When Ti₂CN [#166] (pH: 1) is calculated with a Pourbaix diagram (r2SCAN, with tabulated energies of ions and oxides), the ΔG_pbx (pH 1, 0.3 V) is 1.71 eV/atom, the proportion of atoms other than O and H forming aqueous or gaseous species at 0.3 V and pH 1 is 100 % and the volume of oxygen-bearing solid decomposition products relative to the original volume at 0.3 V and pH 1 is 0.0.
When ScHf₆N (scandium hafnium nitride) [#15] (pH: 1) is calculated with a Pourbaix diagram (r2SCAN, with tabulated energies of ions and oxides), the ΔG_pbx (pH 1, 0.3 V) is 6.13 eV/atom, the proportion of atoms other than O and H forming aqueous or gaseous species at 0.3 V and pH 1 is 25 % and the volume of oxygen-bearing solid decomposition products relative to the original volume at 0.3 V and pH 1 is 1.3.
When TiTa₂C₃ (titanium tantalum carbide) [#71] (pH: 1) is calculated with a Pourbaix diagram (r2SCAN, with tabulated energies of ions and oxides), the ΔG_pbx (pH 1, 0.3 V) is 2.15 eV/atom, the proportion of atoms other than O and H forming aqueous or gaseous species at 0.3 V and pH 1 is 67 % and the volume of oxygen-bearing solid decomposition products relative to the original volume at 0.3 V and pH 1 is 1.3.